Within MACE-MPA-0 (machine-learned potential), Ta₄Ni₅Ir₃ intermetallic (C2/m) is found to have a volume of 14.1 Å³ per atom.

Within r2SCAN0, cassiterite (SnO₂) ((100) in-plane biaxial strain of -3.6%) is found to have a volume of 11.4 Å³ per atom. Experiment gives unstrained SnO2 (P42/mnm) a volume of 11.97 Å³/atom (diffraction).

Sn₂Ge₂SSe₃ (R3m) (under uniaxial strain of -0.75% in the [112̄0] direction) was studied in DFT-r2SCAN, where its volume equals 25.3 Å³ per atom.

NiPtGeSi (Pmc2₁) was studied in AM05, where its volume equals 13.9 Å³ per atom.

the cesium gold carbide CsAuC₂ (P4₂/mmc) was studied in DFT-PBEsol, where its volume equals 29.1 Å³ per atom.

Within PBEsol+D3(BJ), wurtzite CdSe (P63mc) (-1% biaxial strain in the (10-10) plane) is found to have a volume of 27.2 Å³ per atom. As measured, unstrained CdSe (P63mc) has a volume of 28.05 Å³/atom (diffraction).

the mercury lead fluoride HgPbF₆ (R3̄) was studied in MACE-MPA-0+D3(BJ) (machine-learned potential), where its volume equals 16.5 Å³ per atom.

the hafnium zirconium boride HfZrB₄ (Pmmm) was studied in DFT-HSE06, where its volume equals 10.0 Å³ per atom.

the silver aluminum telluride AgAlTe₂ (Pmn2₁) ((100) in-plane biaxial strain of -1.6%) was studied in PET-OMat-S (machine-learned potential), where its volume equals 31.4 Å³ per atom. In experiments on unstrained AgAlTe2 (I-42d), the volume is 29.31 Å³/atom (diffraction).

Cd2MnS3 (P63mc) (+1% biaxial strain in the (11-20) plane) was studied in DFT-HSE06 (remark: not the ground state), where its volume equals 24.8 Å³ per atom.

Within HISS, VP4 (C2/c) is found to have a volume of 15.2 Å³ per atom.

Within DFT-HSE06, AgCoSe2 (I-42d) (remark: doubtful) is found to have a volume of 24.2 Å³ per atom.

HfAg₂LiNaS₄ (P4̄2m) was studied in DFT-r2SCAN, where its volume equals 24.8 Å³ per atom.

Within DFT-r2SCAN, VTi₂GeSi₅ (C2) is found to have a volume of 13.8 Å³ per atom.

Fe₂SiGe (P4/mmm) was studied in DFT-PBEsol, where its volume equals 10.9 Å³ per atom.

In₄PBiSb₂ (Amm2) was studied in DFT-HSE06, where its volume equals 33.3 Å³ per atom.

HfMgB4 (P6/mmm) (1 + 1 superlattice) was studied in DFT-PBEsol, where its volume equals 9.7 Å³ per atom.

Zn₃Al₅ intermetallic (Cmmm) was studied in DFT-r2SCAN, where its volume equals 15.5 Å³ per atom.

Within DFT-r2SCAN, Y₂Pt₃NiAl₂ intermetallic (P3m1) is found to have a volume of 18.2 Å³ per atom.

Within WC, Li₆PO₅I (F4̄3m) is found to have a volume of 11.5 Å³ per atom.

WPt₅ intermetallic (P6̄2m) (under uniaxial strain of +3% in the [11̄00] direction) was studied in OFR2, where its volume equals 15.3 Å³ per atom.

Within MACE-MPA-0 (machine-learned potential), HgZnTe2 (R3m) is found to have a volume of 33.3 Å³ per atom.

Within DFT-PBEsol, Ru₂PdAl₂ intermetallic (Fmm2) is found to have a volume of 13.5 Å³ per atom.

Within MACE-MPA-0 (machine-learned potential), ZrScGe₂As₂ (P4mm) is found to have a volume of 18.9 Å³ per atom.

the magnesium cadmium selenide MgCdSe₂ (P4̄m2) was studied in PET-OMat-S (machine-learned potential), where its volume equals 28.4 Å³ per atom.

Within HISS, the cadmium gallium bismuth selenide CdGa₄Bi₄Se (R3m) is found to have a volume of 30.7 Å³ per atom.

Within DFT-HSE06, VCuPd₂ intermetallic (P4/mmm) is found to have a volume of 13.6 Å³ per atom.

Within DFT-PBEsol, CaPd2As2P2 (Immm) is found to have a volume of 20.4 Å³ per atom.

tetradymite-type Sb2SeTe2 (R-3m) was studied in HSE06+D3(BJ), where its volume equals 28.7 Å³ per atom. As measured, it has a volume of 30.32 Å³/atom (302 K, diffraction).

gamma′-GaNi₃ was studied in DFT-r2SCAN, where its volume equals 11.1 Å³ per atom.

Within DFT-r2SCAN, the potassium lanthanum sulfide KLaS₂ (R3̄m) (under uniaxial strain of -1.5% in the [11̄00] direction) is found to have a volume of 29.0 Å³ per atom. In the lab, unstrained KLaS2 (R-3m) shows a volume of 28.79 Å³/atom (300 K, diffraction).

Within HISS, Zr₂CaSeO₈ (Cmmm) is found to have a volume of 11.8 Å³ per atom.